Calculations on Ba3ScBi2O9 (barium scandium bismuth oxide) [P-3m1, no. 164] with PBEsol yield an average volume per atom of 15 Å3/atom.
Calculations on the Co-Au compound Co7Au [Fm-3m, no. 225] with EAM (force field) (remark: doubtful: the cell is unstable against strain in DFT) yield a bulk modulus of 173 GPa.
With r2SCAN, we obtain for SnCd6SiNF [F-43m, no. 216] an average volume per atom of 20 Å3/atom.
With rVV10, we obtain for C5H9NO6S [P-1, no. 2] ([001] axis strained uniaxially by -1.5%) (remark: doubtful) an effective mass of electrons of 3.92 m₀.
With MS0, we obtain for Ga8TeSe4S3 [P3m1, no. 156] (biaxial ε∥ = -2.4%, (0001) plane) a computed VBM–CBM gap of 0.3 eV.
Calculations on orthorhombic PbBr2 with DD-RSH-CAM yield a computed min. direct gap of 4.708 eV. In experiments on it, the band gap is 4.1 eV (8 K, two-photon excitation spectroscopy).
With vdW-DF2, we obtain for Ag2MnI6 (silver manganese iodide) [Fm-3m, no. 225] a net magnetic moment μ of 0.4 μ_B/atom.
With HSEsol, we obtain for V2MoS2Se4 [P3m1] a largest single-site spin moment (m_max) of 1.202 μ_B.
With r2SCAN, we obtain for Cd3PbTe4 (cadmium lead telluride) [Pm-3m, no. 221] an average volume per atom of 30 Å3/atom.
Calculations on Ni3Pt4Cu [P4/mmm] (+3% uniaxial strain along [001]) with GAM yield a computed VBM–CBM gap of 0.0 eV.
With PET-MAD-S 1.6+D3(BJ) (machine-learned potential), we obtain for GaIn3As3Sb [Cm, no. 8] a minimum optical phonon frequency ω_min at the Γ point (imaginary modes negative) of 39.98 cm^-1.
With PBEsol+SOC, we obtain for LaPd3 [P63/mmc] a density of states within about 0.4 eV of the Fermi energy of 0.472 states/eV per atom.
Calculations on V3Mn4Si (vanadium manganese silicide) [R-3m, no. 166] (under uniaxial strain of +2% in the [1-100] direction, other dimensions fixed) with PBEsol (remark: doubtful) yield a strain energy of 5.450 meV/atom.
Calculations on InB3NP3 [Pm, no. 6] (under an applied pressure of 12 GPa) with r2SCAN yield a reflectance at 589 nm of 44.38 %, a real refractive index (193 nm) of 2.122 and an extinction coefficient at 193 nm of 2.269.
With PET-OMat-S (machine-learned potential), we obtain for Ba2CoCuN2 [Pmmm] an isotropic shear modulus μ (Hill approximation) of 35.28 GPa, an aggregate Young's modulus Y (VRH) of 92.87 GPa, a highest zone-center phonon frequency of the computed cell of 701.8 cm^-1, a Poisson's ratio from the Hill-averaged bulk and shear moduli of 0.316, a polycrystalline P-wave velocity of 4.654 km s⁻¹ and a vt (polycrystal) of 2.414 km s⁻¹.
Calculations on KRbU2O6 (potassium rubidium uranium oxide) [Fm-3m, no. 225] ([111] axis strained uniaxially by +1%) with MACE-MPA-0 (machine-learned potential) yield a strain energy of 0.665 meV/atom and a stress along the uniaxial loading direction (positive for tension) of 1.301 GPa.
With MS-B86bl, we obtain for the Co-Ru-Ni compound Co5Ru4Ni [P3m1, no. 156] a net magnetic moment μ of 0.8 μ_B/atom.
With rev-vdW-DF2, we obtain for ZrS3 (zirconium sulfide) [Cmcm, no. 63] ([001] axis strained uniaxially by +0.5%) a strain energy of 0.195 meV/atom and a stress along the uniaxial loading direction (positive for tension) of 0.685 GPa.
With MACE-MPA-0 (machine-learned potential), we obtain for In4HgP4Te [R3m, no. 160] a bulk modulus of 59 GPa.
With PBEsol, we obtain for ScPd2Ni [P4/mmm] (spins alternating (001) planes) a net magnetic moment μ of 0.0 μ_B/atom.
Calculations on Nb6HfC2N5 [Imm2, no. 44] (under an applied pressure of 16 GPa) with r²SCAN+D3(BJ) yield an average volume per atom of 10 Å3/atom.
Calculations on Na2AuGaF6 (sodium gold gallium fluoride) [C2/m, no. 12] with PET-MAD-S 1.6 (machine-learned potential) yield a formation enthalpy of -2.5 eV per atom.
With MACE-MPA-0 (machine-learned potential), we obtain for Co3NiAl2 [Cm] (+0.8% biaxial strain in the (100) plane) an average volume per atom of 12 Å3/atom.
Calculations on Ru2AgSn4 [R-3m] with AM05 (remark: doubtful: it includes the strain energy of another functional's geometry) yield a formation enthalpy of 0.1 eV per atom.